First-principles data

According to HSE06 hybrid DFT, Ag2CO3 [P21/m] has a lowest ω_opt(Γ) (< 0 if imaginary) of 18.56 cm⁻¹.

According to r2SCAN meta-GGA, ScPtAgIn [F-43m] (remark: doubtful: two programs disagree under PBEsol) has a room-temperature resistivity of 23.5 micro-ohm cm.

At the GGA-PBEsol level, HfSiC2 [Pmc21] shows a volume per atom of 12.5 Å³ per atom.

At the r2SCAN meta-GGA level, Y2ScAg3 [P4/mmm, no. 123] shows a mean density of states in a window of roughly ±0.2 eV centred on EF of 0.621 states/eV per atom, a directionally averaged bare plasma frequency of 4.846 eV, a basal-plane Drude plasma energy ħω_p of 5.002 eV, a Drude plasma frequency for light polarized along c of 4.517 eV, a directionally averaged resistivity–mean free path product of 12.36 10⁻¹⁶ Ω m² and an ab-plane ρ × λ of 11.65 10⁻¹⁶ Ω m².

At the SG4 level, MgCdTe2 [P-4m2, no. 115] ((001) plane strained biaxially by -1.2%) shows a strain energy of 1.179 meV atom⁻¹ and a mean in-plane stress σ∥ (positive = tensile) of -0.444 GPa.

At the r2SCAN meta-GGA level, scheelite lanthanum niobate ((001) plane strained biaxially by +1.6%) shows a calculated band gap of 4.61 eV. In the lab, unstrained LaNbO4 (monoclinic fergusonite, C2/c) shows a band gap of 4.35 eV (powder, UV-vis diffuse reflectance).

According to PET-OMat-S (machine-learned potential), TaPd [P4/nmm] has a volume per atom of 16.7 Å³ per atom.

According to MACE-MPA-0 (machine-learned potential), Cr5Ru3 [P4/mmm, no. 123] (remark: doubtful: the cell is unstable against strain in DFT) has a bulk modulus of 216 GPa.

According to r2SCAN meta-GGA, AgAuPbO2 [C2/c, no. 15] has a lattice parameter a of 8.498 angstrom, a b-axis length of 9.097 angstrom, a lattice parameter c of 6.212 angstrom, a density ρ of 10.09 g/cm3, a mean nearest-neighbour distance of 2.099 angstrom and a conventional unit cell angle β of 131.8 deg.

At the GGA-PBEsol level, KSiH3 [P21/m] shows an aggregate shear-wave velocity VS of 2.451 km s⁻¹ and an elastic-constant Debye temperature TD of 326.3 K.

According to r2SCAN meta-GGA, Ruddlesden–Popper Sr3Ti2O7 ((001) plane strained biaxially by +0.8%) has a perpendicular strain ε⊥ along the (001) normal of -0.527 %.

According to r2SCAN meta-GGA, hcp copper has a single-crystal elastic constant C33 of 287.6 GPa, a single-crystal elastic constant C44 of 46.78 GPa, an aggregate shear-wave velocity VS of 2.483 km s⁻¹ and an elastic-constant Debye temperature TD of 368.0 K. Experimentally, Cu (Fm-3m) has a transverse speed of sound of 2.27 km/s (approximate). Experimentally, Cu (fcc, Fm-3m) has a Debye temperature of 342 K (0 K, calorimetric).

According to r2SCAN+SOC, HgZn4S5 [I-4] (+1.6% biaxial strain in the (001) plane, other dimensions held) has a calculated minimum vertical band gap of 1.773 eV.

According to HSE06 hybrid DFT, Hf2TiZrN4 [P2/m, no. 10] (at the lattice parameters of Hf2TiNbN4) has a calculated band gap of 0.00 eV.

According to mBEEF, InGaAlSb3 [Cm, no. 8] has a hole effective mass (harmonic mean over directions) of 0.090 m₀.

At the DFT-LDA level, SrCuSbF [P4/nmm] (remark: doubtful: it includes the strain energy of another functional's geometry) shows an E_f of -1.79 eV atom⁻¹.

According to r2SCAN+D3(BJ)-ATM+SOC, ferroelectric lithium niobate [R3c, no. 161] (uniaxial strain ∥ [0001]: +2.4%, transverse dimensions constant) has a calculated minimum vertical band gap of 4.016 eV. Experimentally, unstrained LiNbO3 (R3c) has a smallest direct gap of 4.12 eV (optical absorption).

At the r2SCAN meta-GGA level, Ba6STeSe4 [C2/m, no. 12] shows a volume per atom of 37.3 Å³ per atom.

According to r2SCAN+SOC, AgTlSiSe4 [I-4] has a me* of 0.17 m₀.

According to HSE12, stannite BeCu2SnS4 has a volume per atom of 18.4 Å³ per atom.

At the SevenNet-0 (machine-learned potential) level, NaBaTa2O6 [P4/mmm, no. 123] (remark: without LO-TO splitting) shows a maximum zone-center phonon frequency (no LO-TO splitting) of 659 cm⁻¹.

According to r2SCAN+D3(BJ), WHfMo2S8 [P-6m2, no. 187] has a lowest ω_opt(Γ) (< 0 if imaginary) of 15.89 cm⁻¹.

According to RPA@r2SCAN, tin sesquisulfide (Sn2S3) [P-3m1, no. 164] (remark: doubtful: it includes the strain energy of another functional's geometry) has an E_f of -0.45 eV atom⁻¹. In the lab, Sn2S3 (Pnma) shows a formation enthalpy of -254.5 kJ/mol (powder, 298 K, Knudsen effusion mass loss).

According to DFT-LDA, MoCo2 [Fd-3m, no. 227] (remark: doubtful) has a volume per atom of 11.3 Å³ per atom.

At the HSEsol level, KLiCu2Br4 [I222, no. 23] shows a volume per atom of 27.0 Å³ per atom.

According to r2SCAN meta-GGA, Pt3Pd [I4/mmm, no. 139] ((001) plane strained biaxially by -1.5%) has a volume per atom of 15.0 Å³ per atom.

According to r2SCAN meta-GGA, CsRbNiO2 [Cmcm, no. 63] has a volume per atom of 24.5 Å³ per atom.

At the AM05 level, MnCo2Ge [Fm-3m] shows a volume per atom of 11.3 Å³ per atom.

According to GGA-PBEsol, Ga2CO [R-3m, no. 166] has a single-crystal elastic constant C44 of 55.74 GPa, a ν (Hill average) of 0.323, an aggregate compressional wave velocity VP of 6.469 km s⁻¹, an aggregate shear-wave velocity VS of 3.308 km s⁻¹ and an elastic-constant Debye temperature TD of 496.2 K.

At the GGA-PBEsol level, Na2LaScSeS3 [Pm, no. 6] shows a volume per atom of 23.0 Å³ per atom.

At the HSE06 hybrid DFT level, Cd3Mg2Se5 [R3m, no. 160] ([1-100]–[11-20] shear strain: +1.2%) shows a calculated minimum vertical band gap of 1.912 eV, a strain energy of 0.243 meV atom⁻¹ and a shear stress component of 0.232 GPa.

According to BLYP, LaAgZnAl2 [I-4m2, no. 119] has a volume per atom of 22.2 Å³ per atom.